OFR2 run on Ba2SnNbO6 [Fm-3m, No. 225] finished: mean atomic volume = 15 A^3/atom
r2SCAN+rVV10 run on Pb3ZrTi2O9 [P4mm, No. 99] (remark: doubtful: it relaxed to a cell whose proportions differ from the given one's by over 8%) finished: hole effective mass (harmonic mean over directions) = 0.525 m0
LAK run on SnAs [P6_3/mmc, No. 194] finished: density of states N(E) averaged over approximately EF ± 0.2 eV = 0.201 states/eV per atom, Fermi velocity averaged over the Fermi surface = 7.153 10⁵ m/s
HSE06 run on Cu2ZnGeS4 [I-4], on the lattice of Cu2ZnSnS4 finished: computed direct gap Eg,dir = 1.642 eV [observed: unstrained Cu2ZnGeS4 (I-4): band gap = 2.25 eV (single crystal, spectroscopic ellipsometry at room temperature)]
GGA-PBEsol run on HgCu2Bi [Pmmn, No. 59] finished: density of states N(E) averaged over approximately EF ± 0.2 eV = 0.342 states/eV per atom
GGA-PBEsol run on BaBe2As2 [I4/mmm] (remark: doubtful: the gap is so narrow that the bands may be crossed or inverted) finished: computed direct gap Eg,dir = 0.181 eV
MACE-MPA-0 (machine-learned potential) run on NbNi3Si4 [R3] finished: polycrystalline shear modulus in the Voigt-Reuss-Hill approximation = 48.67 GPa, aggregate Young's modulus Y (VRH) = 132.9 GPa, elastic modulus C11 = 221.9 GPa, elastic modulus C12 = 121.9 GPa, elastic modulus C13 = 136.9 GPa, elastic modulus C33 = 256.6 GPa
r²SCAN run on CdAg5 [P4/mmm, No. 123] finished: ΔHf = 0.0 eV atom⁻¹
MEAM (force field) run on B19 TiPt [Pmma, No. 51], +3.38% shear strain between [100] and [010] finished: elastic strain energy = 4.700 meV atom⁻¹, shear component of the stress tensor = 2.810 GPa
SevenNet-l3i5 (machine-learned potential) run on RuNiCuAl2 [I4mm, No. 107] finished: mean atomic volume = 13 A^3/atom
GGA-PBEsol run on Zr2BTe [R-3m, No. 166] (remark: without LO-TO splitting) finished: maximum zone-center phonon frequency (no LO-TO splitting) = 510 cm^-1
PET-OMat-S (machine-learned potential) run on NiHgF6 [R-3, No. 148] finished: mean atomic volume = 14 A^3/atom
LDA run on Ti2V2Ru [R-3m, No. 166] finished: density of states N(E) averaged over approximately EF ± 0.2 eV = 1.224 states/eV per atom
WC run on Nb2AlC [R3m, No. 160] finished: density of states N(E) averaged over approximately EF ± 0.2 eV = 0.391 states/eV per atom, Fermi velocity averaged over the Fermi surface = 4.884 10⁵ m/s
HSE03 run on PdTl2F6 [Fm-3m, No. 225], -1.5% uniaxial strain along [110] finished: computed band gap = 2.7 eV
r²SCAN run on NaTlSe2 [R-3m] finished: ΔHf = -0.7 eV atom⁻¹
PET-OMAD-S (machine-learned potential) run on BiAlTe3 [P2_1/m, No. 11] (remark: without LO-TO splitting) finished: maximum zone-center phonon frequency (no LO-TO splitting) = 284 cm^-1
HISS run on In4Al3NP6 [R3m, No. 160] finished: computed band gap = 0.8 eV
r²SCAN run on SrZn2PtGe [I4mm] finished: ΔHf = -0.6 eV atom⁻¹
TASK run on Al4Te3SeAt4 [P1, No. 1] (remark: doubtful) finished: me* = 0.40 m0
r2SCAN+D3(BJ)-ATM run on BaScLiSSe2 [Cmcm, No. 63], +1% biaxial strain in the (100) plane finished: mean atomic volume = 23 A^3/atom
LDA run on CaCdBr2 [R-3m, No. 166] finished: elastic modulus C13 = 7.91 GPa, elastic modulus C33 = 20.33 GPa, elastic modulus C44 = 4.20 GPa, Poisson's ratio (Hill) = 0.291, longitudinal wave velocity of the polycrystalline aggregate = 2.377 km s⁻¹, polycrystalline shear wave velocity = 1.291 km s⁻¹
WC run on BaLa3Pd [Pm-3m] finished: density of states N(E) averaged over approximately EF ± 0.2 eV = 2.328 states/eV per atom
HSE06 run on Cd2SnPbAs4 [I-42m, No. 121] finished: mean atomic volume = 29 A^3/atom
GGA-PBEsol run on Al6PAs2Sb3 [P3m1, No. 156], -1.5% biaxial strain in the (0001) plane finished: frequency of the lowest Γ-point optical mode (negative values denote imaginary frequencies) = 33.42 cm^-1, mean κ_lat (T = 300 K) = 16.63 W m⁻¹ K⁻¹, κ_lat ⊥ c at 300 K = 19.65 W m⁻¹ K⁻¹, average lattice thermal conductivity of the isotopically pure crystal at 300 K = 16.77 W m⁻¹ K⁻¹
MACE-MPA-0 (machine-learned potential) run on Mg3InGe8 [R-3m, No. 166] finished: ΔHf = 0.0 eV atom⁻¹
GGA-PBEsol run on Cs2NaInBr2Cl4 [I4/mmm] (remark: doubtful: the cell and its end members may not have kept one structure) finished: ΔE_mix vs. Fm-3m Cs2NaInCl6 and Fm-3m Cs2NaInBr6 = 4.883 meV atom⁻¹
r2SCAN+rVV10 run on TaNi2As2 [P-3m1, No. 164] finished: mean atomic volume = 15 A^3/atom
PET-OMAD-S (machine-learned potential) run on CaIn2GaAl [I-4m2, No. 119] finished: frequency of the lowest Γ-point optical mode (negative values denote imaginary frequencies) = -59.14 cm^-1
r²SCAN run on GaAl3N3P [Amm2, No. 38], at 5 GPa finished: cell length a = 3.264 Å, lattice parameter b = 6.638 Å, cell length c = 9.127 Å, crystallographic density Dx = 3.757 g cm⁻³, mean NN distance = 1.964 Å, shortest N–neighbor distance in the first coordination shell = 1.918 Å
GGA-PBEsol run on chalcopyrite AgAlSe2 [I-42d] (remark: doubtful) finished: one-third of the trace of the high-frequency dielectric tensor = 7.386, mean κ_lat (T = 300 K) = 1.023 W m⁻¹ K⁻¹, κ_lat ⊥ c at 300 K = 1.099 W m⁻¹ K⁻¹, κL,c(300 K) = 0.871 W m⁻¹ K⁻¹, average lattice thermal conductivity of the isotopically pure crystal at 300 K = 1.027 W m⁻¹ K⁻¹, n_avg (long-wavelength limit, mean over directions) = 2.718 [observed: refractive index = 2.47 (chalcopyrite)]
r²SCAN run on GeF3 [Fm-3m, No. 225] finished: crystallographic density Dx = 3.298 g cm⁻³, mean NN distance = 1.857 Å, cell length a = 8.053 Å, mean bond length between the Ge site and its 6 nearest neighbours = 2.013 Å